Simulation summary

potassium sodium niobate in P4/mmm, tetragonal; rev-vdW-DF2; calculated Eg 1.51 eV
Al4F3N3 in C2, monoclinic; HSE06@PBE; calculated Eg 4.26 eV
(010)-oriented calcium magnesium silicide surface in Pnma, orthorhombic, 8.8 Å film; HSE06; calculated Eg 0.69 eV; vs experiment: bulk CaMgSi (Pnma): band gap = 0.26 eV (photoemission)
LiAlO2 in P41212, (001) surface, 6.3 Å film; revPBE+D3(BJ); calculated Eg 3.99 eV
(0001)-oriented beta-silicon nitride surface, 5.8 Å film; HSE06; calculated Eg 3.68 eV; vs experiment: bulk Si3N4 (amorphous): band gap = 5.0 eV (298 K)
wurtzite ZnSe in P63mc, (11-20) surface, 8.0 Å film; PBE+D3(BJ); calculated Eg 2.22 eV; vs experiment: bulk ZnSe (wurtzite, P63mc): band gap = 2.83 eV (300 K, direct)
chalcopyrite CdGeAs2 in I-42d; LDA; calculated Eg 0.00 eV; vs experiment: band gap = 0.53 eV
B6P4SbAs in C222; GFN1-xTB (tight binding); calculated Eg 1.54 eV
(001)-oriented TiSi2-type titanium digermanide surface, 4.4 Å film; revPBE; calculated Eg 0.00 eV; vs experiment: bulk TiGe2 (Fddd): band gap = 0 eV (metallic, no gap)
MoO8Ta3 in Cm, monoclinic; r²SCAN; calculated Eg 0.00 eV
GeSiO4 in C2221, (110) surface, 10.2 Å film; HSE06@PBE; calculated Eg 5.83 eV
(110)-oriented antifluorite potassium hexachloroplatinate surface, 6.9 Å film; PBE0@PBE; calculated Eg 4.27 eV